| crystal | space group | system | method | remark | result | measured |
|---|---|---|---|---|---|---|
| MoIr2Al intermetallic | P4/mmm | - | PBEsol+DMFT | - | computed band gap 0.0 eV | - |
| C1 Sb2 Ti4 | - | (001)-oriented slab, about 14 Å thick, orientation given in the ordered crystal's axes, with hafnium in place of the outermost titanium | optB88-vdW | - | density of states within about 0.2 eV of the Fermi level 0.703 states/eV per atom | - |
| PtCu3Al | R3m | neutral Pt-on-Al antisite, 35-atom cell, from the pure elements | PET-OMat-S (machine-learned potential) | - | formation energy -1.4 eV | - |
| Ge1 Si7 | P2/c | substitutional As on the Ge site, sublattice concentration 1/4 | r²SCAN | - | lattice constant a 7.726 Å; lattice constant b 5.464 Å; lattice constant c 8.633 Å; mean distance from the doped site to its 4 nearest neighbours 2.430 Å; change in volume per atom -0.327 % | - |
| C15 NbCr2 | - | - | HSE06 | - | volume 14 Å³/atom | volume = 14.13 Å³/atom (diffraction) |
| potassium strontium niobium oxide (KSr2Nb3O9) | P-3m1 | - | PBEsol | - | density of states within about 0.4 eV of the Fermi level 0.201 states/eV per atom | - |
| V6IrAl intermetallic | Pm-3 | - | MS0 | - | density of states within about 0.4 eV of the Fermi level 0.846 states/eV per atom | - |
| ZrPd7As2 | I4/mmm | Nb substituting for Zr, 1 in 5 | PBEsol | - | substitution energy 1.9 eV | - |
| barium bismuth tantalum oxide (Ba2BiTaO6) | C2/m | - | r²SCAN+rVV10 | - | computed widest gap near the Fermi level 2.780 eV; computed gap between filled and empty levels 2.780 eV | Ba2BiTaO6 (R-3): band gap = 3.2 eV (film, 40 nm, optical absorption) |
| barium strontium oxide (BaSr5O6) | C2/m | (0 1 0) facet, 16.5 Å slab | HSE06 | - | electron affinity 1.1 eV | - |
| cesium strontium zinc sulfide (Cs2SrZn2S4) | C2/m | (0 1 0) facet, 6.1 Å slab | HISS | - | computed smallest direct gap 2.035 eV | - |
| Ra2Sn intermetallic | Fm-3m | - | PET-MAD-S 1.6 (machine-learned potential) | - | volume 52 Å³/atom | - |
| Ge6 S4 Se1 Sn1 Te2 | Imm2 | - | PET-OMat-S (machine-learned potential) | - | highest zone-centre vibration of the computed cell 263.2 cm⁻¹ | - |
| yttrium copper sulfide (Y2CuS) | P2_1/m | - | MACE-MPA-0 (machine-learned potential) | - | volume 22 Å³/atom | - |
| Zn8Se4TeS3 | R3m | - | r²SCAN | - | formation energy -0.8 eV/atom | - |
| Föppl-structure lithium peroxide | - | - | CAM-B3LYP | - | computed widest gap near the Fermi level 8.053 eV; computed gap between filled and empty levels 8.053 eV | optical gap = 3.0 eV (powder, 295 K, UV/Vis diffuse reflectance) |
| Cs2 O6 Pd1 Te1 | P-3m1 | - | HSE06 | - | computed band gap 3.9 eV | - |
| calcium nickel silver germanide (CaNiAgGe) | P4/nmm | - | PBEsol | - | density of states within about 0.2 eV of the Fermi level 0.623 states/eV per atom; shear modulus (Hill average) 15.83 GPa; Young's modulus (Hill average) 43.54 GPa; elastic constant C11 96.64 GPa; elastic constant C12 39.78 GPa; elastic constant C13 50.39 GPa | - |
| rubidium manganese copper telluride (Rb2MnCu2Te4) | - | (110)-oriented slab, about 8 Å thick, orientation given in the ordered crystal's axes, with sulfur in place of the outermost tellurium | PBEsol | - | work function 4.0 eV | - |
| niobium tungsten molybdenum selenide (Nb2WMoSe8) | P3m1 | - | rev-vdW-DF2 | - | density of states within about 0.4 eV of the Fermi level 0.395 states/eV per atom | - |
| RbSnCl3 | Amm2 | - | PBEsol | - | lattice constant a 5.507 Å; lattice constant b 7.614 Å; lattice constant c 7.995 Å; density 3.076 g/cm³; mean distance to the nearest neighbour 2.861 Å; shortest distance between two atoms 2.735 Å | - |
| Ca2PdAu | Fm-3m | (110) surface, 12.5 Å film | PBEsol | doubtful | density of states within about 0.2 eV of the Fermi level 0.533 states/eV per atom | - |
| Mg12In3Ga intermetallic | P4/mmm | substitutional Al on the Mg site (site 4 of 5), sublattice concentration 1/48 | HSE06 | - | substitution energy 0.3 eV | - |
| Ni4Au2Si7 | C2/m | (001) surface, 22.4 Å film | PBEsol | - | work function 4.9 eV | - |